Simulation summary

Calculations on the (001) tetragonal NbSiSb surface in P4/nmm, no. 129 with RPBE yield a barrier to splitting gaseous H2 in RPBE of 1.33 eV, a transition-state energy for splitting H2 in RPBE of 1.33 eV and an energy of H2's fragments side by side in RPBE of 0.99 eV.
Calculations on the F–Si–NH–Si–Cl dimer under +1% strain with GGA-PBE yield a strain and crowding energy of 0.15 eV per dimer and an ionisation energy of 5.20 eV.
With r²SCAN, we obtain for Heusler Ru2TaGa in Fm-3m a density of 12.93 g/cm³, a cohesive energy of 6.50 eV/atom and a states at Fermi level of 0.02 per eV per atom.
With our DFT code (r²SCAN), we obtain for WS₂ containing 10^19.5 Nb atoms/cm³, grown at 1100 °C and anion richness 0.85 (0 = anion-poor, 1 = anion-rich) (remark: in holes, at the solubility limit) a log10 of the doping limit per cm³ of 20.87.
With r²SCAN, we obtain for orthorhombic GaScBa₂O₅ in Imma, no. 74 a formation energy of -3.03 eV per atom.
With DD-RSH-CAM, with the vacuum from r²SCAN+rVV10, we obtain for a (011) slab of monoclinic InSbO₄ (indium antimonate) in P2₁/c, no. 14 an ionisation energy by DD-RSH-CAM of 9.99 eV and an electron affinity by DD-RSH-CAM of 5.89 eV.
With r²SCAN+rVV10, we obtain for hexagonal BiBaLi in P6₃/mmc, no. 194 a formation energy of -1.03 eV per atom.
Calculations on the NV defect (q = −1) with one tin atom each in the side and back positions in zinc-blende SiC with 4.9% carbon-13, 2.5% silicon-29 and strain components of +1.2%, +0.6% and 0% with r²SCAN hyperfine tensors yield a nuclear memories per centre of 0.913.
With HSE06, with the vacuum from r²SCAN+rVV10, we obtain for a (100) slab of monoclinic NbOBr₂ (niobium oxydibromide) in C2, no. 5 an ionisation energy by HSE06 of 6.37 eV and an electron affinity by HSE06 at the most stable face of 4.56 eV.
Calculations on Y4Ti3WSi4 in P-42m (no spin) with r²SCAN yield a formation energy of -0.67 eV per atom.
With r²SCAN, we obtain for trigonal Cd₂Ag₃ in P3̄m1, no. 164 a magnetic moment of 0.00 μB per atom.
With rev-vdW-DF2, we obtain for rhombohedral TiPb₃O₆ in R3, no. 146 a volume of 13.9 Å³ per atom.
Calculations on LiAc2Ir3 in R-3m with GGA-PBE yield a density of 14.17 g/cm³, an energy above competing phases of 51 meV/atom, a cohesive energy of 5.58 eV/atom and a states at Fermi level of 0.67 per eV per atom.
Calculations on the (013) orthorhombic Ru₂Si surface in Pnma, no. 62 with learned potential, on a structure that it relaxed and DFT didn't yield an adsorption energy of N by a learned potential, which relaxed the structure of -0.74 eV, an adsorption energy of O by a learned potential, which relaxed the structure of -0.30 eV and an adsorption energy of N less that of O by a learned potential, which relaxed the structure of -0.44 eV.
Calculations on the (221) L12 Rh₃Nb surface with GGA-PBE yield a surface energy of 2.53 J/m².
With r²SCAN, of the electrons alone, at long wavelengths, we obtain for sulvanite-type copper vanadium selenide a refractive index of 2.832 and a birefringence of 0.000.
Calculations on the (001) orthorhombic IrTi surface in Cmcm, no. 63 with GGA-PBE yield a surface energy of 2.20 J/m².
Calculations on triclinic TaS₂Cl₂ in P1̄, no. 2 with r²SCAN yield an electronic permittivity by r2SCAN of 4.84.
With our DFT code (LDA), we obtain for H in Mo–1000 ppm Rh at 100 °C a migration barrier of 0.117 eV, a trap's binding energy of 0.271 eV, a log10 of the apparent D in m²/s of -9.609 and a log10 of the apparent Sieverts' constant in mol/(m³ Pa^½) of -4.46.
Calculations on Al2O3: the α-Al2O3(0001) surface with 2 Cl and 2 H added, and 1 O removed, structure a94b56 with our DFT code (PBEsol) yield an energy from the start of -0.08 eV.
With RPBE, we obtain for Os₃Au on Os(0001) at a strain of −1.5%, a temperature of 62 °C and a pressure of 10000 Pa (remark: counted from water less hydrogen) an energy of adsorbed O of -0.14 eV.
Calculations on Ga₂AsP (0.95 µm, 1e15 cm⁻³ doping) with VASP (mBJ) yield a breakdown voltage of 44.9 V, an electrons' ionisation threshold of 3.16 eV and an electrons' drift velocity at breakdown of 0.570 10⁷ cm/s.
With r²SCAN, we obtain for the (10-12) surface of Mg3Ti2O5 in P-3m1 a work function of 2.50 eV.
Calculations on tetragonal Au₂Ta in P4/nmm, no. 129 with r²SCAN yield a density of 18.10 g/cm³, a cohesive energy of 5.03 eV/atom and a states at Fermi level of 0.35 per eV per atom.
With r²SCAN, we obtain for Si: silicon with 3 B and 1 Ga added, and 3 Si removed, structure f10979 an energy from the start of -0.85 eV.
Calculations on the (0001) rhombohedral Cu₄KGe₂ surface in R3̄m, no. 166 (same facet, different termination) with r²SCAN (remark: perhaps lowered by a distortion) yield a surface energy of 0.55 J/m².
Calculations on the (0001) surface of Ca2Co4Al9Si5 in P-3m1 (another cut, no spin) with r²SCAN yield a surface energy of 1.33 J/m².
Calculations on hexagonal Cu₄LuLa in P6/mmm, no. 191 with r²SCAN yield a formation energy of -0.23 eV per atom.
With r²SCAN, we obtain for orthorhombic PdZrP in Pnma, no. 62 a magnetic moment of 0.00 μB per atom.
Calculations on cubic ZnPdLa₂ in Fm3̄m, no. 225 with r²SCAN yield a formation energy of -0.52 eV per atom.
With r²SCAN+rVV10, we obtain for the (101̄7) rhombohedral PtMg₂Te surface in R3̄m, no. 166 (same facet, different termination) (remark: perhaps lowered by a distortion) a surface energy of 0.26 J/m².
Calculations on cubic cesium cadmium tribromide with r²SCAN+rVV10 yield a formation energy of -1.48 eV per atom. In the lab, CsCdBr3 (P63/mmc) shows a formation enthalpy of -743 kJ/mol (powder, 298.1 K, solution calorimetry).